Calculated properties

WC predicts that ScRh2NiB (P4/mmm) (remark: without LO-TO splitting) has a highest Γ-point phonon frequency of 644 1/cm.

hybrid DFT (HSE06) predicts that IrLaNaSr<sub>2</sub> (P4/mmm, tetragonal) (remark: without LO-TO splitting) has a highest Γ-point phonon frequency of 139 1/cm.

DFT (r2SCAN) predicts that O<sub>6</sub>PbRuSc<sub>2</sub> (R3, rhombohedral) (-1% biaxial strain in the (0001) plane) (remark: without LO-TO splitting) has a highest Γ-point phonon frequency of 636 1/cm.

BEEF-vdW predicts that BaCaOSe (P6<sub>3</sub>mc, hexagonal) (remark: without LO-TO splitting) has a highest Γ-point phonon frequency of 522 1/cm.

DFT (r2SCAN) predicts that CoPd2In2 (P3m1) (remark: doubtful; without LO-TO splitting) has a highest Γ-point phonon frequency of 211 1/cm.

DFT (r2SCAN) predicts that MgSe<sub>7</sub>Y<sub>4</sub> (Cm, monoclinic) (+2% uniaxial strain along [010]) (remark: doubtful: the cells may differ in a second way, such as a distortion that only some of them made, so their differences needn't come from the stated change; without LO-TO splitting) has a highest Γ-point phonon frequency of 242 1/cm.

DFT (PBEsol) predicts that IO<sub>6</sub>RhSr (P312, trigonal) (remark: without LO-TO splitting) has a highest Γ-point phonon frequency of 654 1/cm.

DFT (r2SCAN) predicts that NbZnZr (I4mm, tetragonal) (remark: without LO-TO splitting) has a highest Γ-point phonon frequency of 202 1/cm.

Experimentally, unstrained GeTe (rhombohedral ferroelectric, R3m) has a highest zone-centre phonon of 127 cm⁻¹ (Raman scattering). r2SCAN+rVV10 gives γ-germanium monotelluride (+1% biaxial strain in the (001) plane) (remark: without LO-TO splitting) a highest Γ-point phonon frequency of 159 1/cm.

DFT (PBEsol) predicts that C<sub>4</sub>Ti<sub>2</sub>VW (Pmm2, orthorhombic) (remark: without LO-TO splitting) has a highest Γ-point phonon frequency of 720 1/cm.

DFT (PBEsol) predicts that AlC<sub>2</sub>SnY<sub>6</sub> (Fm-3m, cubic) (remark: without LO-TO splitting) has a highest Γ-point phonon frequency of 494 1/cm.

DFT (PBEsol) gives C<sub>2</sub>N<sub>3</sub>Ti<sub>2</sub>W<sub>3</sub> (P-6m2, hexagonal) (remark: without LO-TO splitting) a highest Γ-point phonon frequency of 745 1/cm.

rVV10 predicts that Cl<sub>2</sub>H<sub>5</sub>N (Imm2, orthorhombic) (remark: without LO-TO splitting) has a highest Γ-point phonon frequency of 3171 1/cm.

In the lab, ZnSe (F-43m) shows a highest zone-centre phonon of 205 cm⁻¹ (zinc blende, powder, 300 K, Raman scattering). DFT (PBEsol) predicts that zincblende zinc(II) selenide (remark: without LO-TO splitting) has a highest Γ-point phonon frequency of 209 1/cm.

r2SCAN+D3(BJ) predicts that BrCl<sub>2</sub>La (R-3m, rhombohedral) (remark: without LO-TO splitting) has a highest Γ-point phonon frequency of 266 1/cm.

hybrid DFT (HSE06) gives Au<sub>3</sub>Ni (P4/mmm, tetragonal) (-1.5% biaxial strain in the (001) plane) (remark: without LO-TO splitting) a highest Γ-point phonon frequency of 211 1/cm.